Calculations on MgAl2O4 spinel [Fd-3m] with HSE06 yield a computed band gap E_g of 7.23 eV. With HSEsol, we obtain for Cs12PbHg11Sb12Se36 [Cm, no. 8] a computed band gap E_g of 1.67 eV. Calculations on Ag2CuSbSe4 [I-42m] with HSE06 yield a computed band gap E_g of 0.00 eV. With HSE06, we obtain for SmCrO4Br [C2/m, no. 12] (remark: 4f levels left out) a computed band gap E_g of 1.49 eV. Calculations on LaAg3S3 [R-3, no. 148] with HSE06 yield a computed band gap E_g of 2.25 eV. With HSE06, we obtain for La6TeO12 [R-3, no. 148] a computed band gap E_g of 4.58 eV. With HSE06, we obtain for ordered CdTe0.25S0.75 [I-42m, no. 121] a computed band gap E_g of 1.82 eV. Experimentally, ZnSe (F-43m) has a band gap of 2.8 eV (cubic). Calculations on ZnSe with DD-r²SCANH with spin-orbit coupling yield a computed band gap E_g of 2.68 eV. With HSE06, we obtain for PbGa4O7 [Pmn21, no. 31] a computed band gap E_g of 4.47 eV. With HSE06, we obtain for Zr6ON5 [P63/mcm, no. 193] a computed band gap E_g of 0.00 eV. Calculations on In15CrSe16S8 [Cm, no. 8] with HSE06 yield a computed band gap E_g of 1.76 eV. With DD-r²SCANH with spin-orbit coupling, we obtain for Cd3Se2S [Cc, no. 9] a computed band gap E_g of 1.95 eV. Calculations on Pd4Te3Cl4 [P-1, no. 2] with DD-r²SCANH with spin-orbit coupling yield a computed band gap E_g of 1.31 eV. Calculations on GdTa3O9 [P21/m, no. 11] with r²SCAN+rVV10 yield a computed band gap E_g of 3.89 eV. With r²SCAN, we obtain for TlTi4S8 [R-3m, no. 166] a computed band gap E_g of 0.00 eV. With HSE06, we obtain for FeSc8V7O32 [P1, no. 1] a computed band gap E_g of 2.31 eV. With HSE06, we obtain for BaSrPrNbO6 [P21, no. 4] (remark: 4f levels left out) a computed band gap E_g of 4.63 eV. Calculations on Mg7RuBe8Si16P32 [P1] with r²SCAN yield a computed band gap E_g of 0.36 eV. With r²SCANh, we obtain for Ba8Ca8La8Bi7SbO48 [C2/m, no. 12] a computed band gap E_g of 3.65 eV. With HSE06, we obtain for langasite-type Ca3Ga3NbSi2O14 a computed band gap E_g of 5.36 eV. Calculations on SrCu7P8N16 [I-4, no. 82] with B3LYP yield a computed band gap E_g of 0.00 eV. Measurements on BiInS3 (Pnma) find a band gap of 1.3 eV (film, 500 nm, optical absorption). Calculations on BiInS3 [P21/m, no. 11] with HSE06 yield a computed band gap E_g of 1.97 eV. Calculations on CuC2O2N4H [P212121, no. 19] with HSE06 yield a computed band gap E_g of 1.92 eV. With HSE06, we obtain for HgGa2O4 [Fd-3m, no. 227] a computed band gap E_g of 2.22 eV.